With HSE06+D3, we obtain for TiCl4 (P21/c, no. 14) a lattice constant a of 9.587 Å, a lattice constant b of 6.427 Å, a lattice constant c of 9.595 Å and a cell angle β of 102.05 degrees. With r2SCAN+rVV10, we obtain for NaAlGe (P4/nmm, no. 129) a longitudinal speed of sound of 4.96 km/s, a transverse speed of sound of 2.91 km/s and a Debye temperature of 347 K. With B3LYP, we obtain for cubic spinel CdIn2O4 a theoretical band gap of 2.7 eV. Calculations on Na3WO4Cl (P4/nmm, no. 129) (on the r2SCAN structure) with PBE0 yield a theoretical least direct gap of 7.05 eV. In the lab, NaF (Fm-3m) shows a = 4.62 Å (cubic). With r2SCANh, we obtain for villiaumite (NaF) a lattice constant a of 4.582 Å. As measured, BiTaO4 (Pnna) has a = 5.638, b = 11.773, c = 4.961 Å (diffraction, on the paper's own axes). With optB86b-vdW, we obtain for orthorhombic BiTaO4 a lattice constant a of 5.679 Å, a lattice constant b of 11.788 Å and a lattice constant c of 4.989 Å. Measurements on Pb7Bi4Se13 (C2/m) find a band gap of 0.29 eV (monoclinic). Calculations on Pb7Bi4Se13 (C2/m, no. 12) with BLYP (remark: it relaxed far from the starting structure) yield a theoretical band gap of 0.8 eV. In experiments on Th7Rh3 (P63mc), the volume is 27.40 Å³/atom (diffraction). Calculations on Th7Rh3 (P63mc) with OFR2 yield a volume of 27 Å³/atom. With B3LYP, we obtain for pyrite-type OsTe2 a formation energy of -0.1 eV/atom. When HgSO4 (Pmn21) is measured, the band gap is 4.13 eV (298 K, UV-Vis-NIR transmittance). Calculations on HgSO4 (Pmn21, no. 31) with revTPSS yield a theoretical band gap of 1.5 eV. Calculations on α-Sm (R-3m) with vdW-DF3-opt2 (remark: 4f moments left out) yield a magnetic moment of 0.0 μB/atom. In experiments on CoSb3 (Im-3), the Debye temperature is 307 K (skutterudite). With r2SCAN0, we obtain for CoSb3 (Im-3) a Debye temperature of 358 K.